Computed values

Bi2 Ca1 O4 in P-1, triclinic by r2SCAN => heat of formation -1.85 eV atom⁻¹
FeCo3AlSi in P3m1 by r2SCAN => bulk elastic modulus 220 GPa
Cu1 Lu1 Te4 Zn2 in R3m, rhombohedral by r²SCAN+rVV10 => elastic shear modulus 25 GPa, Young's modulus 66 GPa
TlAl2As3 in Cmc21 by r²SCAN+rVV10 => magnetization M 0.00 μB per atom
ordered W0.75Mo0.25 in Fm-3m, cubic by r2SCAN => crystal density 16.97 g/cm3, decomposition energy ΔE_d (compound minus competing phases) 2 meV/atom, cohesion energy 7.39 eV atom⁻¹, density of states at the Fermi level 0.45 per eV per atom
Ir1 Mn1 O4 in Cmmm, orthorhombic by r2SCAN => crystal density 8.56 g/cm3, decomposition energy ΔE_d (compound minus competing phases) 35 meV/atom, cohesion energy 5.06 eV atom⁻¹, density of states at the Fermi level 0.26 per eV per atom
Cs1 In2 Te4 Tl1 in C2/c, monoclinic by HSE06 => calculated smallest valence-to-conduction band separation at the same k-point 1.94 eV, bandgap calculated with spin–orbit coupling (SOC) 1.66 eV
Al4 Cu1 Ga1 W2 in P2221, orthorhombic by r²SCAN, with independent particles => film extinction coefficient at 365 nm 2.72, thin-film refractive index (n) at λ = 365 nm 3.97
Sc4TaNb3O16 in Pmm2 by r2SCAN (remark: without LO-TO splitting) => highest-frequency Γ mode without LO–TO splitting 830 1/cm
RbCu3Se2 in R-3m by r²SCAN+rVV10 => heat of formation -0.39 eV atom⁻¹
Mo3 P2 Te2 in R3m, rhombohedral, spin-orbit: if heavy by the Boltzmann equation for a metal (on r²SCAN's electron-phonon coupling, with PBEsol's spin-orbit correction) => phonon-limited electrical resistivity at 300 K (r2SCAN, including any spin-orbit correction) 39.99 micro-ohm cm, smallest principal value of the phonon-limited resistivity tensor at 300 K 26.80 micro-ohm cm, electrical resistivity anisotropy ratio (max/min) 93.25, electronic mean free path ℓ at T = 300 K from r²SCAN, with any spin–orbit coupling correction included 7.0 nm, Drude relaxation time at 300 K (r2SCAN, with any spin-orbit correction) 16.1 fs, line resistivity at 8 nm linewidth and 300 K (square cross-section, r2SCAN with any spin-orbit coupling correction) 40.6 micro-ohm cm
MgCd2Sb6 in I4122 by HSE06 => calculated band gap E_g 0.52 eV
Al3 Be1 Sc2 in P63/mmc, hexagonal by r2SCAN => mean atomic volume 16.8 Å³/atom
(10-10) Re1 Ti4 Zr4 surface in R3, rhombohedral by r2SCAN => γ_surf 1.92 J m-2
In4 Ra1 Se7 in P31, trigonal by r2SCAN => bulk elastic modulus 20 GPa
BiSb3Te6 in R-3m, temperature: 600, bands: hse06, doping: 19 by Boltzmann transport at a constant relaxation time (r²SCAN's bands fitted to HSE06's, with spin-orbit coupling) => n-type Seebeck coefficient S (10¹⁹ cm⁻³, 600 K, CRTA) -108 uV/K, electron inertial (conductivity) effective mass at 600 K for n = 10¹⁹ cm⁻³ 0.20 m_e, N_v*K* for 10¹⁹ electrons/cm³ at T = 600 K 2.4, peak thermoelectric power factor (PF) for electrons at 600 K with a constant relaxation time of 10 fs 10.5 μW/(cm K²), peak thermoelectric power factor (PF) for electrons along the most favorable axis at 600 K with a constant relaxation time of 10 fs 16.3 μW/(cm K²), n-type PF_best/PF_worst at 600 K and the optimal doping for the best axis 1.5
ordered In0.75Ga0.25S in Pm, monoclinic by r2SCAN => mean atomic volume 24.0 Å³/atom
(1 1 0) F3 Ga1 Mg1 surface in Pm-3m, cubic by r2SCAN => γ_surf 0.48 J m-2
(0 0 1) In1 Sb1 Te1 surface in Pnma, orthorhombic by r²SCAN+rVV10 => valence band maximum below the vacuum level 5.16 eV
ThSi2-type BaGe2 in I41/amd by r2SCAN => crystal density 5.54 g/cm3, decomposition energy ΔE_d (compound minus competing phases) 49 meV/atom, cohesion energy 3.84 eV atom⁻¹, density of states at the Fermi level 0.37 per eV per atom [measured: density = 5.6 g/cm³ (alpha-ThSi2 type, high-pressure phase, measured density)]
Be1 Ni2 in Pnma, orthorhombic by r2SCAN => bulk elastic modulus 204 GPa
O8 P2 Zn3 in P21/c, monoclinic by r2SCAN => mean atomic volume 11.2 Å³/atom [measured: O8 P2 Zn3 (C2/c): volume = 12.80 Å³/atom (diffraction)]
sulvanite-type Cu3VTe4 in P-43m, cubic, temperature: 300, mass of: V, mass: 180.9 by Boltzmann equation in r²SCAN+rVV10, with V's mass set to 180.9 => Tr(κ_ph)/3 at T = 300 K from the phonon Boltzmann equation at the r2SCAN level, with one atomic species assigned a different mass 5.78 W/mK, phonon thermal conductivity κ_ph in the highest-κ direction at 300 K, from the Boltzmann equation with r2SCAN and a modified mass for one element 5.78 W/mK, lowest directional κ_L at 300 K (r2SCAN, phonon BTE, mass of one element altered) 5.78 W/mK, lattice thermal conductivity anisotropy κ_max/κ_min at 300 K with one element's mass changed (BTE, r2SCAN) 1.00, orientationally averaged lattice thermal conductivity κ_l at 300 K with monoisotopic elements and mass substitution on one species (Peierls–Boltzmann equation, r2SCAN) 5.85 W/mK, r²SCAN BTE mode-averaged phonon linewidth normalized by frequency at 300 K with mass substitution on one element 0.96 %
Mg6 O8 W1 in Cmmm, orthorhombic by r2SCAN => bulk elastic modulus 165 GPa
Ac1 Cd4 Mg2 in I4/mmm, tetragonal by r2SCAN => crystal density 7.05 g/cm3, decomposition energy ΔE_d (compound minus competing phases) 11 meV/atom, cohesion energy 1.87 eV atom⁻¹, density of states at the Fermi level 0.38 per eV per atom
Be2 Mn1 in Fd-3m, cubic by r2SCAN => heat of formation -0.24 eV atom⁻¹
Rh2 Te4 Zn1 in Fd-3m, cubic by r²SCAN+rVV10 => heat of formation -0.43 eV atom⁻¹
La3 O6 Sn1 in R-3, rhombohedral by HSE06 => calculated band gap E_g 3.31 eV
RbSbTeO6 in Imma by r2SCAN => elastic shear modulus 89 GPa, Young's modulus 216 GPa
perovskite YTiO3 in Pnma by r²SCAN+U, quasi-harmonic to first order => average linear thermal expansion coefficient at 300 K (r2SCAN+U) 10.1 ×10⁻⁶ K⁻¹, r²SCAN+U average coefficient of linear thermal expansion between 300 and 1000 K 11.5 ×10⁻⁶ K⁻¹, average Grüneisen parameter at 300 K (r2SCAN+U) 1.93, r2SCAN+U thermal pressure coefficient at 300 K 5.42 MPa/K
K2 Mo2 O8 Zn1 in P-4, tetragonal by r²SCAN+rVV10 => heat of formation -2.12 eV atom⁻¹
delafossite AgFeO2 in R-3m, rhombohedral, temperature: 300 by r²SCAN+U => four-phonon contribution to the total scattering rate of heat-carrying phonons at 300 K (BTE, r2SCAN+U) 17.0 %, MFP above which phonons contribute half of κ_L at 300 K from the Boltzmann transport equation with r²SCAN+U 49.9 nm